At the HSE06 level, ordered NaCaP0.5As0.5 in No. 99 shows a density of 2.189 g/cm³, a mean distance to the nearest neighbour of 2.821 Å, a lattice constant a of 5.009 Å, a lattice constant c of 7.016 Å and a mean distance from the Na site to its first shell of neighbours of 2.802 Å.
According to r2SCAN+D3(BJ), VZr2S2Se4 in No. 156 has a density of states within about 0.2 eV of the Fermi level of 0.249 states/eV per atom, a spin polarisation near the Fermi level of 71.65 % and a largest spin moment on one atom of 1.434 μB.
At the MS0 level, GaCuY2 in No. 225 shows a computed band gap of 0.00 eV.
According to DD-RSH-CAM, HfCdZnO4 in No. 38 has a computed band gap of 4.45 eV.
According to PET-OMAD-S (machine-learned potential), K4CdBi2 in R-3m has an energy of formation of -0.35 eV/atom.
At the optB86b-vdW level, AgMgTi4Zr6 in No. 139 shows a computed band gap of 0.00 eV.
According to r²SCAN, Ag2Ga2STe3 in C2 (at 3 GPa) has a lowest optical phonon at the zone centre (negative if imaginary) of 32.54 cm⁻¹.
According to r²SCAN, SrPdF6 in Fm-3m (+2% biaxial strain in the (001) plane) has a mean electronic relative permittivity of 2.133, a long-wavelength refractive index (mean over directions) of 1.460 and a birefringence (extraordinary less ordinary index) of 0.003.
According to MACE-MPA-0 (machine-learned potential), HfLa2BaO6 in No. 146 has a lowest optical phonon at the zone centre (negative if imaginary) of 76.03 cm⁻¹.
According to PBEsol, PdRb2AsP in No. 11 (remark: without LO-TO splitting) has a top optical phonon of 400 cm-1.
In experiments on TiRb2Cl6 (Fm-3m), the volume is 27.13 Å³/atom (diffraction). At the r²SCAN level, TiRb2Cl6 in No. 164 shows a volume of 27.5 Å³/atom.
At the PBEsol level, InCa2KCl6 in No. 146 shows a mean electron mass of 0.73 m_e.
At the LDA level, MoVSiGe3 in No. 8 (remark: doubtful: it includes the strain energy of another functional's geometry) shows an energy of mixing from VMoSi4 and VMoGe4 in the C2/m structure of 17.47 meV/atom.
At the GAM level, Ca2OPo in No. 129 shows a static permittivity of 17.1.
At the r²SCAN level, L12 TiNi3 in Pm-3m shows a density of states within about 0.2 eV of the Fermi level of 0.362 states/eV per atom, a mean Fermi velocity of 2.237 10⁵ m/s, a Drude plasma energy (mean over directions) of 2.546 eV and a resistivity times mean free path, ρλ (mean over directions) of 38.21 10⁻¹⁶ Ω m².
At the PBEsol level, KLiCdO2 in C2/m shows a bulk modulus of 53 GPa.
According to MACE-MPA-0 (machine-learned potential), Nb2PdNiZn2In2 in P-4m2 (remark: doubtful: it relaxed to a cell whose proportions differ from the given one's by over 8%) has a lowest optical phonon at the zone centre (negative if imaginary) of 63.40 cm⁻¹.
At the PBEsol level, LaNaTe2 in No. 166 shows a mean electron mass of 0.47 m_e.
According to r²SCAN, Al2InNP2 in No. 156 has an energy of formation of -0.58 eV/atom.
At the r²SCAN level, AgYO2 in No. 10 shows a lowest optical phonon at the zone centre (negative if imaginary) of -97.49 cm⁻¹, a mean electronic relative permittivity of 4.673 and a long-wavelength refractive index (mean over directions) of 2.162.
At the r²SCAN level, TlNiRhCd in No. 216 shows a density of states within about 0.2 eV of the Fermi level of 0.622 states/eV per atom and a mean Fermi velocity of 4.497 10⁵ m/s.
At the LDA level, AlAuS2 in No. 166 shows a hole mass (harmonic mean over directions) of 0.603 m_e.
At the r2SCAN+SOC level, SnCu2Ba in No. 166 shows an energy of formation of -0.29 eV/atom.
When V2Lu2O7 (Fd-3m) is measured, the ordered moment is 0.95 μB (powder, for V, 5 K, SQUID saturation moment per V). At the PBEsol+U level, pyrochlore V2Lu2O7 in No. 227 shows a largest spin moment on one atom of 1.038 μB.
At the optB88-vdW level, Hf6VMoSi4 in C2/m (remark: doubtful: the average over energy may be far from the value at the Fermi level itself, and can even change the other way) shows a density of states within about 0.4 eV of the Fermi level of 0.640 states/eV per atom.
At the r²SCAN level, Al4NiLaGe2 in No. 166 ((0001) plane strained biaxially by -1%) shows a volume of 19.2 Å³/atom.
At the r²SCAN level, ordered In0.25Ga0.25Al0.5Sb in No. 111 shows an energy of formation of -0.24 eV/atom.
At the MS0 level, wolframite-type VInO4 (ε_biax = +1.5% in the (100) plane, all other strains zero) shows a computed band gap of 2.04 eV.
According to GFN1-xTB (tight binding), Sn2GeSi2 in R-3m has a volume of 26.2 Å³/atom.
According to optB86b-vdW, Pb2ZnBeSbPAs2 in No. 1 (remark: doubtful: it includes the strain energy of another functional's geometry) has an energy of formation of 0.05 eV/atom.
At the PBEsol level, zincblende MgTe (ε_biax = +1.6% in the (001) plane, all other strains zero) shows a lowest optical phonon at the zone centre (negative if imaginary) of 225.9 cm⁻¹, a mean electronic relative permittivity of 5.583, a long-wavelength refractive index (mean over directions) of 2.363 and a birefringence (extraordinary less ordinary index) of -0.005.
At the PBEsol level, AlRh2Mg in No. 225 shows a density of states within about 0.2 eV of the Fermi level of 0.282 states/eV per atom, a mean Fermi velocity of 8.283 10⁵ m/s, a shear modulus (Hill average) of 97.13 GPa, a Young's modulus (Hill average) of 245.4 GPa, an elastic constant C11 of 295.6 GPa and an elastic constant C12 of 111.1 GPa.